* Ba₃Fe₂PbO₉ [P3̄m1]: r²SCAN atomic volume 13.3 Å3/atom
* Y₃ScGeBiTe₂ [Pm]: GGA-PBEsol atomic volume 27.0 Å3/atom
* LiLuSeS [P1]: HSE06 atomic volume 20.8 Å3/atom
* TiSnS₃Se [Pm]: rVV10 atomic volume 22.8 Å3/atom
* Al₉Ni₄Pt₂ [R3]: r²SCAN atomic volume 14.4 Å3/atom
* CsRbNbI6 [F-43m]: WC atomic volume 40.6 Å3/atom
* NaCuS [Cmcm]: PET-MAD-S 1.6+D3(BJ) (machine-learned potential) atomic volume 17.0 Å3/atom
* Ba₂Ag₃PdZn₄ [C222]: r²SCAN atomic volume 22.6 Å3/atom
* Ca₄MoW₂SeO₁₆ [P2]: PET-OMat-S (machine-learned potential) atomic volume 13.4 Å3/atom
* SrMo2S6 [C2/m]: GGA-PBEsol atomic volume 22.7 Å3/atom
* Ba₂SbH [P4/nmm]: HSE06 atomic volume 32.0 Å3/atom
* CsAlCl4 [Pnma]: HSE06 atomic volume 34.6 Å3/atom [experiment: volume 32.35 Å³/atom (diffraction)]
* boron monoselenide (BSe) [Fmm2]: rVV10 atomic volume 16.8 Å3/atom
* AuAgCu2 [Pmmm]: GGA-PBEsol atomic volume 14.1 Å3/atom
* Mg₂ZrTiO₆ [R3]: r²SCAN atomic volume 10.8 Å3/atom
* Sr₂Au₄SnGe₃ [P4̄m2]: PET-OMAD-S (machine-learned potential) atomic volume 21.8 Å3/atom